Formula  Space group  Theory  V/N [A^3/atom]  lab value
Ag2S (silver(I) sulfide)  Pca21  r²SCAN  20.9  Ag2S (P21/c): volume 18.93 Å³/atom (diffraction)
K2S3 (dipotassium trisulfide)  Cmc21  PBEsol  26.1  volume 27.08 Å³/atom (diffraction)
GaPtSr  Pnma  r²SCAN  21.9  -
GeP2 (germanium diphosphide)  P-421m  r²SCAN+rVV10  20.7  -
HgSr2K2  I4/mmm  r²SCAN  50.4  -
Ta3O7F  P2/m  r²SCAN+rVV10  13.3  -
LiNa2B3O6  C2/c  r²SCAN  10.2  -
BaIn6  Cmmm  PBEsol  28.9  -
TlBiS2 (thallium bismuth disulfide)  P63/mmc  r²SCAN+rVV10  26.7  TlBiS2 (R-3m): volume 26.59 Å³/atom (295 K, diffraction)
Sc4OSe5  C2/m  r²SCAN+rVV10  22.6  -
Rh4Li3H4  P-6m2  r²SCAN  9.3  -
ReO2 (rhenium(IV) oxide)  C2/c  r²SCAN  11.0  ReO2 (Pbcn): volume 10.41 Å³/atom (diffraction)
FeCaLiAs2  P21/c  PBEsol  19.4  -
K2SrC2O6  R-3m  r²SCAN  14.9  -
LaLiCs2I6  P-3m1  r²SCAN+rVV10  43.7  -
ZnAu2Li  Fm-3m  r²SCAN  15.1  -